First-principles data

When the (1 0 0) surface of La1 Mn2 N1 Si1 (Cmcm) (3.8 Å thick) is calculated with r²SCAN (remark: not the ground state; doubtful: it includes the strain energy of another functional's geometry), the surface energy is 1.55 J/m².
We ran LDA on a rhodium-for-tantalum substitution (RhTa) (site 1 of 2) in 4Hb-TaS₂ (P6₃/mmc) (1-in-12 replacement) and found that its electronic DOS in a window of about ±0.4 eV centered on the Fermi energy is 0.500 states/eV per atom.
We ran r2SCAN+rVV10 on the (0 1 0) surface of Ag1 Cr1 Sr1 Te3 (P2₁/m) (8.4 Å thick) and found that its calculated band gap is 0.15 eV.
When As3 Cd2 Ge2 P1 (C2) is calculated with r²SCAN, the conduction-band effective mass is 0.03 m_0.
We ran HSE06 on Al2 Mg1 O6 Sn1 (R3) and found that its conduction-band effective mass is 0.39 m_0.
We ran PBEsol0 on a silver-for-copper substitution (Ag(Cu)) (5-fold site) in α-Cu₃V₂O₈ (P1̄) (1-in-6 replacement) (remark: doubtful) and found that its calculated maximum gap around the Fermi energy is 2.617 eV. Experimentally, undoped Cu3V2O8 (P-1) has a band gap of 2.18 eV (powder, diffuse reflectance).
When a neutral iodine self-interstitial (Iᵢ) in Ac1 Hg1 I1 O6 (P312) (supercell size: 27 atoms, reference: pure elements) is calculated with r²SCAN, the formation energy E_f is 3.08 eV.
When Co4 Ni2 Pd1 Pt5 (P1) is calculated with r²SCAN, the atomic volume is 13.3 Å³/atom.
When the (311) surface of RhSn2 (Fm-3m) (11.4 Å film) is calculated with vdW-DF3-opt1, the electronic DOS in a window of about ±0.2 eV centered on the Fermi energy is 0.490 states/eV per atom.
We ran HSE06 on the (1 1 0) surface of Ga1 In1 Ir2 (P4/mmm) (10.5 Å thick) and found that its electronic DOS in a window of about ±0.2 eV centered on the Fermi energy is 0.398 states/eV per atom.
When a 2D sheet of Br6 Ga2 Ra1 (R3) (number of layers: 4) is calculated with rev-vdW-DF2 (remark: doubtful), the EA is 3.93 eV.
When a neutral palladium vacancy (Vac(Pd)) (site 3 of 4) in Pd9 Ta2 V1 (P4/mmm) (supercell size: 24 atoms, reference: pure elements) is calculated with vdW-DF2 (remark: not the ground state; doubtful: it includes the strain energy of another functional's geometry), the formation energy E_f is 0.55 eV.